tetragonal InMg8 (I4/mmm, tetragonal) by DFT-PBEsol -> average volume per atom 22.4 A^3/atom
rhombohedral GeSiC2 (R3m, rhombohedral), under 10 GPa by DFT-r2SCAN -> cell length a 3.102 angstrom, lattice constant c 15.91 angstrom, ρ 4.684 g/cm3, ⟨d_NN⟩ 1.749 angstrom, shortest center-to-vertex distance in the Ge coordination polyhedron 1.939 angstrom, longest Ge–X distance (X = first-shell neighbor) 1.939 angstrom
triclinic TlScLi2S2Se2 (P1, triclinic) by DFT-r2SCAN -> lowest optical phonon frequency at Γ (imaginary shown as negative) 63.40 cm^-1
LaLu2In3 (P4/mmm) by DFT-r2SCAN -> average volume per atom 26.7 A^3/atom
trigonal AlGa2N3 (P3m1, trigonal), +1.5% [0001] uniaxial strain by rVV10 -> calculated lowest direct band-gap energy E_dir 1.902 eV [measured: AlGa2N3 (alloy, P63mc): band gap 4.09 eV (film, photoluminescence peak)]
cubic magnesium dioxide by DFT-PBEsol -> lowest optical phonon frequency at Γ (imaginary shown as negative) 217.3 cm^-1, orientation-averaged phonon thermal conductivity at 300 K 35.50 W/mK, lattice thermal conductivity (κ_xx + κ_yy + κ_zz)/3 at 300 K with one isotope per element 37.49 W/mK
rhombohedral RuScBa2O6 (R-3m, rhombohedral), lattice fixed to that of Ba2LaRuO6 by DFT-r2SCAN -> net magnetization 0.30 μB per atom
tetragonal VMo2HfC4 (P4/mmm, tetragonal) by DFT-HSE06 (remark: doubtful: it includes the strain energy of another functional's geometry) -> ΔH_f -0.24 eV atom⁻¹
1T-vanadium(IV) sulfide (P-3m1, trigonal), -1.2% [11-20] uniaxial strain by PBEsol+DMFT -> calculated band gap 0.00 eV
tetragonal Rh3Ga (I4/mmm, tetragonal) by DFT-PBEsol -> resistivity ρ at 300 K 30.5 uOhm cm
beta-tellurium(VI) oxide, under 2 GPa by DFT-r2SCAN -> lowest optical phonon frequency at Γ (imaginary shown as negative) 230.7 cm^-1, orientation-averaged phonon thermal conductivity at 300 K 64.82 W/mK, basal-plane (⊥ c) lattice thermal conductivity at T = 300 K 54.88 W/mK, lattice thermal conductivity in the c direction at 300 K 84.70 W/mK, lattice thermal conductivity (κ_xx + κ_yy + κ_zz)/3 at 300 K with one isotope per element 67.44 W/mK
tetragonal RuCaO4 (I4_1/a, tetragonal), (001)-plane biaxial strain: -1% by r2SCAN+rVV10 -> average volume per atom 12.5 A^3/atom
tetragonal RbO4Cl (I-42m, tetragonal) by DFT-PBEsol -> average volume per atom 19.3 A^3/atom [measured: RbO4Cl (Pnma): volume 16.82 Å³/atom (diffraction)]
tetragonal Al2PSb (P-4m2, tetragonal), (110)-plane biaxial strain: +2% by DFT-PBEsol -> average volume per atom 24.9 A^3/atom
cubic SnMo6Ge (Pm-3, cubic) by DFT (LDA) -> DOS within ~0.4 eV of E_F 0.518 states/eV per atom, G_VRH 121.2 GPa, Young's modulus (Voigt–Reuss–Hill average) 313.6 GPa, maximum phonon frequency at Γ (simulation cell) 258.7 cm^-1, formation energy referenced to the Pm-3n phases of Mo3Ge and Mo3Sn 17.64 meV/atom, VRH Poisson's ratio 0.294
tetragonal ZnCuAgSiSe4 (I-4, tetragonal) by rSCAN -> average volume per atom 22.6 A^3/atom